B<sub>2</sub>NP in P-6m2
functional: r2SCAN+D3(BJ)
cell volume per atom: 13.2 Å³/atom

ordered Hf<sub>0.5</sub>Zr<sub>0.5</sub>N in P-6m2, constrained to the HfTiN<sub>2</sub> lattice
functional: DFT (PBEsol)
total density of states (TDOS) at E<sub>F</sub>: 0.239 states/eV per atom

Nb4MnC2S4 in P2/m, +3% uniaxial strain along [100]
functional: MACE-MPA-0 (machine-learned potential)
E(ε) − E(0): 7.690 meV/atom
tension-positive uniaxial stress: 5.309 GPa

YSc<sub>4</sub>GaN<sub>6</sub> in Cm, biaxially strained by -0.5% in the (100) plane
functional: r2SCAN meta-GGA
calculated band-gap energy: 0.83 eV

ordered MgS<sub>0.5</sub>Se<sub>0.5</sub> in P3m1
functional: revPBE
calculated smallest valence-to-conduction band gap at the same k-point: 2.821 eV

ordered Cd<sub>0.5</sub>Hg<sub>0.5</sub>Te in P-4m2, biaxially strained by -1% in the (100) plane
functional: Stillinger-Weber (force field)
softest optical mode frequency at q = 0 (negative if unstable): 63.34 cm⁻¹

ordered Si<sub>0.625</sub>Ge<sub>0.375</sub> in P-43m
functional: GFN1-xTB (tight binding)
softest optical mode frequency at q = 0 (negative if unstable): 80.19 cm⁻¹

TiVS<sub>3</sub>Se in P3m1
functional: PBE+D3(BJ)
calculated band-gap energy: 0.00 eV

vacancy-ordered double perovskite cesium hexachlorostannate, biaxially strained by -3% in the (110) plane
functional: PET-OMAD-S (machine-learned potential)
cell volume per atom: 29.7 Å³/atom
experimental value: unstrained Cs2SnCl6 (Fm-3m): volume = 30.97 Å³/atom (diffraction)

ordered Mg<sub>0.125</sub>Cd<sub>0.25</sub>Zn<sub>0.625</sub>O in P3m1
functional: DFT (PBEsol)
heat of formation: -1.47 eV per atom

ordered K<sub>0.5</sub>Na<sub>0.5</sub>Cl in P-3m1
functional: DFT (PBE)
softest optical mode frequency at q = 0 (negative if unstable): 91.81 cm⁻¹
orientationally averaged electronic relative permittivity ε<sub>r</sub>,∞: 2.396

CsRbPtCl<sub>6</sub> in F-43m
functional: DFT (PBEsol)
remark: without LO-TO splitting
top zone-centre optical mode: 336 cm⁻¹

GaN (gallium nitride), ultrathin sheet
functional: HSE06@PBE
calculated band-gap energy: 3.70 eV

MgSnS<sub>2</sub>, ultrathin sheet, +2% uniaxial strain along the shortest lattice vector
functional: HSE06@PBE
calculated band-gap energy: 2.20 eV

As2AlB3N6 in P3m1, at 6 GPa
functional: PBE+D3(BJ)
relative volume change: -10.07 %

ordered In<sub>0.5</sub>Ga<sub>0.5</sub>Bi in P4/mmm
functional: PW91
density of electronic states g(E) within roughly 0.2 eV on either side of the Fermi level: 0.539 states/eV per atom
mean carrier speed at the Fermi energy: 9.588 10⁵ m/s

polar orthorhombic zirconia
functional: DFT-LDA
remark: doubtful
mean nearest-neighbour (NN) spacing: 2.059 angstrom
unit-cell parameter a: 5.219 angstrom
lattice constant b: 5.023 angstrom
length of lattice vector c: 5.037 angstrom
mean bond length between the Zr site and its 7 nearest neighbours: 2.141 angstrom
experimental value: a = 5.26, b = 5.068, c = 5.077 Å (diffraction, on the paper's own axes)

BaYbPCl in R3m
functional: MACE-MPA-0+D3(BJ) (machine-learned potential)
bulk modulus B: 34 GPa

ordered K<sub>0.75</sub>Na<sub>0.25</sub>Ag<sub>2</sub> in P3m1
functional: PET-OMat-S (machine-learned potential)
heat of formation: -0.03 eV per atom

VCr<sub>2</sub>N<sub>3</sub> in R32, constrained to the VW<sub>2</sub>N<sub>3</sub> lattice
functional: TPSS
magnetic moment per atom: 0.29 μB per atom

NaH<sub>6</sub>TeO<sub>6</sub>F in R3
functional: HSEsol
calculated smallest valence-to-conduction band gap at the same k-point: 5.350 eV

MoSeTe in P-6m2, biaxially strained by +1% in the (0001) plane
functional: GW (G0W0@PBE)
remark: doubtful
calculated band-gap energy: 0.63 eV

Ir (iridium) in Im-3m
functional: SCAN
remark: doubtful: the cell isn't fully relaxed
cell volume per atom: 14.4 Å³/atom
experimental value: Ir (Fm-3m): volume = 14.15 Å³/atom (diffraction)

AlSc<sub>4</sub>InN<sub>6</sub> in C2/m
functional: PET-OMAD-S (machine-learned potential)
softest optical mode frequency at q = 0 (negative if unstable): 141.5 cm⁻¹

zincblende Si<sub>0.5</sub>Ge<sub>0.5</sub> in F-43m, biaxially strained by -0.5% in the (001) plane
functional: Tersoff (force field)
softest optical mode frequency at q = 0 (negative if unstable): 447.1 cm⁻¹

VCo<sub>2</sub> in P-3m1, constrained to the VCr<sub>2</sub> lattice
functional: RPBE
total density of states (TDOS) at E<sub>F</sub>: 1.530 states/eV per atom
mean carrier speed at the Fermi energy: 1.945 10⁵ m/s
spin polarization near the Fermi level: -30.98 %
largest single-site spin moment (m<sub>max</sub>): 1.158 μ_B

Sr<sub>2</sub>BiTaO<sub>6</sub> in Amm2, biaxially strained by -2% in the (010) plane
functional: WC
calculated band-gap energy: 1.52 eV

ordered Ba<sub>0.5</sub>Sr<sub>0.5</sub>Si<sub>2</sub> in P2/m
functional: DFT-LDA
heat of formation: -0.49 eV per atom

MgZn<sub>5</sub>O<sub>6</sub> in Cm, +1.2% [001] uniaxial strain
functional: DFT (PBE)
cell volume per atom: 12.4 Å³/atom

RbF (rubidium fluoride) in F-43m
functional: DFT (PBE)
theoretical density: 2.793 g cm⁻³
mean nearest-neighbour (NN) spacing: 2.722 angstrom
unit-cell parameter a: 6.287 angstrom
d<sub>min</sub>(Rb–any atom): 2.722 angstrom
experimental value: RbF (halite type, Fm-3m): density = 3.86 g/cm³

Fe2Co3PtNi6 in Pm
functional: SevenNet-0 (machine-learned potential)
remark: without LO-TO splitting
top zone-centre optical mode: 261 cm⁻¹

InAlN2 in P3m1, -0.8% biaxial strain in the (0001) plane
functional: CHGNet 0.3.0+D3(BJ) (machine-learned potential)
softest optical mode frequency at q = 0 (negative if unstable): 109.6 cm⁻¹